1. In2 Ni1 Pd1 (Pmm2), -1% biaxial strain in the (001) plane: GAM volume 17.1 A^3/atom
2. PO2 (Im-3): r²SCAN+D3(BJ) volume 14.3 A^3/atom
3. C2 N2 S2 Se1 (Pnma), +1.2% biaxial strain in the (001) plane: rVV10 volume 19.3 A^3/atom [lab value: unstrained C2 N2 S2 Se1 (Pnma): volume = 20.39 Å³/atom (diffraction)]
4. CoNi2Si4 (R-3m): DFT (PBEsol) volume 12.6 A^3/atom
5. lead sulfide (I4/mmm): r2SCAN meta-GGA volume 26.6 A^3/atom [lab value: PbS (Fm-3m): volume = 25.86 Å³/atom (120 K, diffraction)]
6. strontium orthoplumbate (Cmce): PBEsol+D3(BJ) volume 15.8 A^3/atom [lab value: Sr2PbO4 (Pbam): volume = 15.47 Å³/atom (diffraction)]
7. Ti4Mo3 (Cm), -2% biaxial strain in the (010) plane: r2SCAN meta-GGA volume 15.8 A^3/atom
8. Co1 Fe3 Ni2 Pt2 (Pmmm), -1.5% uniaxial strain along [100]: EAM (force field) volume 11.7 A^3/atom
9. niobium (Fd-3m): HSE06 hybrid DFT volume 18.4 A^3/atom [lab value: Nb (Im-3m): volume = 18.56 Å³/atom (diffraction)]
10. Pt2 S6 Ti1 (R-3), at 1.5 GPa: PET-OMat-S+D3(BJ) (machine-learned potential) volume 17.7 A^3/atom
11. Cd1 K1 Mg3 P3 (Pmm2): PET-OMat-S (machine-learned potential) volume 24.3 A^3/atom
12. Zr2Se3Te (C2/m), +1.5% uniaxial strain along [010]: r²SCAN+D3(BJ) volume 27.3 A^3/atom
13. Ag1 Ba1 Pt4 (F-43m): PBEsol+U volume 18.7 A^3/atom
14. Ag4 Au1 (I4/m): SevenNet-l3i5 (machine-learned potential) volume 18.1 A^3/atom
15. Au1 Pb2 Pt1 (P-3m1): PET-OMat-S (machine-learned potential) volume 24.8 A^3/atom
16. niobium disulfide (R-3m), -1% uniaxial strain along [11-20]: r²SCAN+D3(BJ) volume 19.7 A^3/atom
17. inverse Heusler Fe2CoGe, -1% biaxial strain in the (110) plane: DFT (PBEsol) volume 11.0 A^3/atom
18. Pt2Ir3Al5 (P4/mmm): DFT (PBEsol) volume 13.8 A^3/atom
19. Cu1 Ir2 Zr3 (Cmmm), -4.5% uniaxial strain along [001]: r2SCAN meta-GGA volume 17.6 A^3/atom
20. Al1 Ge1 Ta4 (I422): DFT (PBEsol) volume 16.6 A^3/atom
21. C6H10S2 (P2_1/c), -0.75% biaxial strain in the (001) plane: rVV10 volume 10.4 A^3/atom
22. O6 Pd2 Zr1 (P-31m): DFT (PBEsol) volume 11.2 A^3/atom
23. Pd1 Ta4 V1 (Amm2), +3% uniaxial strain along [100]: SOGGA volume 16.4 A^3/atom
24. Sc2Pt2Ge3 (Cmcm): PET-OMat-S (machine-learned potential) volume 18.1 A^3/atom
25. Ta8N (P42/mnm): PET-OMat-S (machine-learned potential) volume 16.8 A^3/atom
26. ditungsten boride (I4/mcm), at 9 GPa: r2SCAN meta-GGA volume 12.0 A^3/atom [lab value: W2B (I4/mcm) at ambient pressure: volume = 12.26 Å³/atom (diffraction)]
27. SrMn7O12 (Im-3): DFT (PBEsol) volume 10.0 A^3/atom
28. Zn2WMoN4 (P-6m2): SevenNet-0 (machine-learned potential) volume 9.7 A^3/atom
29. TiPt2S2Se4 (P-3m1), +1% biaxial strain in the (0001) plane: rev-vdW-DF2 volume 20.7 A^3/atom
30. Ag4 Ni1 Sc5 (P4/mmm): PET-OMat-S (machine-learned potential) volume 19.4 A^3/atom
31. chalcopyrite silver aluminum selenide (I-42d), +0.8% uniaxial strain along [110]: DFT (PBEsol) volume 24.1 A^3/atom [lab value: unstrained AgAlSe2 (I-42d): volume = 23.83 Å³/atom (diffraction)]
32. Cr8 Ru1 (I4/mmm), +1.5% biaxial strain in the (001) plane: r2SCAN meta-GGA volume 11.8 A^3/atom